Calculated properties

Calculations on In₂Te₅ (diindium pentatelluride) [Cmc2₁, #36] with PBE+D3(BJ) (remark: doubtful) yield a hole effective mass m_h* harmonically averaged over directions of 0.296 m₀.

With PBE, we obtain for InAlO3 [Cm] (remark: doubtful) a hole effective mass m_h* harmonically averaged over directions of 2.748 m₀.

With PBE, we obtain for TiZrBiNaO₆ [Cm, #8] (remark: doubtful) a hole effective mass m_h* harmonically averaged over directions of 1.766 m₀.

Calculations on AlScLa₂O₆ [R3̄, #148] with BLYP (remark: doubtful) yield a hole effective mass m_h* harmonically averaged over directions of 1.062 m₀.

Calculations on ZnSiN₂ (zinc silicon nitride) [R3m, #160] with GLLB-SC yield a hole effective mass m_h* harmonically averaged over directions of 0.574 m₀.

Calculations on ScInAlN3 [P3m1] with rev-vdW-DF2 (remark: doubtful) yield a hole effective mass m_h* harmonically averaged over directions of 0.715 m₀.

With LDA, we obtain for AlGaSc₂N₄ [Cm, #8] a hole effective mass m_h* harmonically averaged over directions of 0.445 m₀.

With PBEsol+D3, we obtain for AgBiPCl [R3m] a hole effective mass m_h* harmonically averaged over directions of 0.422 m₀, a Voigt–Reuss–Hill shear modulus of 17.08 GPa, a Young's modulus E in the Hill approximation of 47.08 GPa, a stiffness matrix element C11 of 98.12 GPa and a stiffness matrix element C12 of 46.81 GPa.

Calculations on GaScY₂N₄ [C2/m, #12] with r2SCAN yield a hole effective mass m_h* harmonically averaged over directions of 0.524 m₀.

Calculations on Ca₁₂Si₃GeO₄ [Pmm2, #25] with rSCAN (remark: doubtful: the gap is so narrow that the bands may be inverted) yield a hole effective mass m_h* harmonically averaged over directions of 0.085 m₀.

With PBE+D3(BJ), we obtain for ZnSn₃O₄ [Pmm2, #25] a hole effective mass m_h* harmonically averaged over directions of 0.678 m₀, a Voigt–Reuss–Hill shear modulus of 19.07 GPa and a Young's modulus E in the Hill approximation of 47.77 GPa.

Calculations on Sn₂ZrPb₃O₉ [Amm2, #38] with LDA yield a hole effective mass m_h* harmonically averaged over directions of 0.944 m₀.

Calculations on Sb₄SeS₃Te₂ [Pm, #6] with PBE+D3(BJ) yield a hole effective mass m_h* harmonically averaged over directions of 0.225 m₀ and a formation energy referenced to the R3m phases of Sb₂Se₂Te and Sb₂S₂Te of -3.737 meV per atom.

Calculations on rhombohedral chromic chloride [R3̄, #148] with rev-vdW-DF2 (remark: doubtful) yield a hole effective mass m_h* harmonically averaged over directions of 2.844 m₀.

With r2SCAN+D3(BJ), we obtain for ZrHf₄Se₁₀ [C2/m, #12] (remark: doubtful) a hole effective mass m_h* harmonically averaged over directions of 0.551 m₀.

Calculations on 3R-moly disulfide [R3m, #160] with LDA yield a hole effective mass m_h* harmonically averaged over directions of 0.732 m₀. When MoS2 (2H, P63/mmc) is measured, the hole mass is 0.8 m_e (in the basal plane, 20 K, ARPES).

With PBE, we obtain for Al₃InMg₂O₈ [Cm, #8] a hole effective mass m_h* harmonically averaged over directions of 3.665 m₀.

With PBEsol, we obtain for BiSbSTe₂ [Pm, #6] (remark: doubtful: the gap is so narrow that the bands may be inverted) a hole effective mass m_h* harmonically averaged over directions of 0.105 m₀.

Calculations on NaCuCo2O4 [P-1] with PBEsol (remark: doubtful: it relaxed to a cell whose proportions differ from the given one's by over 8%) yield a hole effective mass m_h* harmonically averaged over directions of 2.031 m₀.

Calculations on an ultrathin sheet of Sb₂Se₃ (diantimony triselenide) [Pnma, #62] (2 layers) with PBE+D3(BJ) yield a hole effective mass m_h* harmonically averaged over directions of 0.797 m₀.

With LDA, we obtain for an ultrathin sheet of hexagonal molybdenum(IV) telluride (3 layers) a hole effective mass m_h* harmonically averaged over directions of 1.354 m₀.

Calculations on WMo3Te5Se3 [Pm] with rev-vdW-DF2 yield a hole effective mass m_h* harmonically averaged over directions of 1.713 m₀.

With PBEsol, we obtain for Nb₂Ta₂Sr₅O₁₅ [P3̄m1, #164] a hole effective mass m_h* harmonically averaged over directions of 1.412 m₀, a Voigt–Reuss–Hill shear modulus of 52.78 GPa, a Young's modulus E in the Hill approximation of 139.7 GPa, a stiffness matrix element C11 of 249.1 GPa, a stiffness matrix element C12 of 89.59 GPa and a stiffness matrix element C13 of 79.40 GPa.

Calculations on CdSn2Cl6 [P-31m] with PBEsol yield a hole effective mass m_h* harmonically averaged over directions of 0.684 m₀, a Voigt–Reuss–Hill shear modulus of 9.14 GPa, a Young's modulus E in the Hill approximation of 25.41 GPa, a stiffness matrix element C11 of 48.45 GPa, a stiffness matrix element C12 of 36.42 GPa and a stiffness matrix element C13 of 33.67 GPa.

Calculations on La₈O₄SeS₇ [P1, #1] with PBEsol+D3(BJ) (remark: doubtful) yield a hole effective mass m_h* harmonically averaged over directions of 0.860 m₀.

Calculations on NbBiSn₂O₆ [R3, #146] with rev-vdW-DF2 yield a hole effective mass m_h* harmonically averaged over directions of 0.672 m₀.

With r2SCAN, we obtain for In₃PAs₂ [I4̄m2, #119] a hole effective mass m_h* harmonically averaged over directions of 0.071 m₀.

Calculations on GeSb₂Se₂Te₂ [R3m, #160] with rev-vdW-DF2 (remark: doubtful: the gap is so narrow that the bands may be inverted) yield a hole effective mass m_h* harmonically averaged over directions of 1.020 m₀.

With PBEsol, we obtain for Al₄GaInP₆ [C222, #21] a hole effective mass m_h* harmonically averaged over directions of 0.294 m₀, a Voigt–Reuss–Hill shear modulus of 44.10 GPa, a Young's modulus E in the Hill approximation of 112.4 GPa, a Γ-point frequency of the computational cell's topmost phonon branch of 436.6 cm⁻¹, a formation energy referenced to the I4̄m2 phases of GaAl₂P₃ and InAl₂P₃ of 0.713 meV per atom and a Voigt-Reuss-Hill Poisson ratio ν_VRH of 0.274.

Calculations on HfTi2Si3O12 [P1] with PBE (remark: doubtful) yield a hole effective mass m_h* harmonically averaged over directions of 3.120 m₀.

Calculations on Al₅GaP₂As₄ [Cm, #8] with PBEsol+D3(BJ) yield a hole effective mass m_h* harmonically averaged over directions of 0.231 m₀.

With PBEsol, we obtain for Si₃Ge₃N₈ [C2, #5] (remark: doubtful) a hole effective mass m_h* harmonically averaged over directions of 1.350 m₀.